Computed values

r2SCAN+U run on Na3Dy4Cu24PdO32 in Cm, #8 finished: density ρ = 6.88 g/cm³, energy relative to competing phases = 57 meV atom⁻¹
DFT-r2SCAN run on Ba2Ge2BN in Imm2, #44 finished: density ρ = 4.84 g/cm³, energy relative to competing phases = 27 meV atom⁻¹, atomization energy per atom = 4.71 eV per atom, electronic density of states at the Fermi level N(EF) = 0.19 per eV per atom
DFT-r2SCAN run on Co-Ir-Al compound Co3Ir4Al in P4/mmm, #123 finished: density ρ = 15.59 g/cm³, energy relative to competing phases = 101 meV atom⁻¹, atomization energy per atom = 5.94 eV per atom, electronic density of states at the Fermi level N(EF) = 0.65 per eV per atom
DFT-r2SCAN run on SrYScHf2N5 in R3m, #160 finished: G = 144 GPa, modulus of elasticity in tension = 348 GPa
DFT-r2SCAN run on TiAs2O7 in P21/c finished: mean atomic volume = 14 A^3/atom [experimental value: volume 13.49 Å³/atom (298 K, diffraction)]
DFT-r2SCAN run on thallium telluride Tl2Te in P63/mmc, #194 finished: magnetization M = 0.0 μB per atom
DFT-r2SCAN run on strontium rhodium germanide SrRhGe3 in I4mm, #107, (100) slab finished: workfunction = 3.8 eV
DFT-r2SCAN run on RbHg4In2Ga3Se6S6 in P1, #1, (01-1) slab finished: surface energy σ = 0.3 J/m^2
DFT-PBEsol run on SrLa2BeN3 in P4/mmm, (210) surface finished: surface energy σ = 0.8 J/m^2
r2SCAN+D4 run on Bi5Mo2O11Cl5 in P-1 finished: magnetization M = 0.0 μB per atom
derived from a search for surface states (r2SCAN) run on GaPO4 in I-4, #82 (remark: may differ on a face or cut of like energy) finished: surface-to-bulk band gap ratio (semilocal DFT) = 70 %
DFT-r2SCAN run on Zr-Pt-Ga compound ZrPtGa2 in Cmcm, #63 finished: mean atomic volume = 17 A^3/atom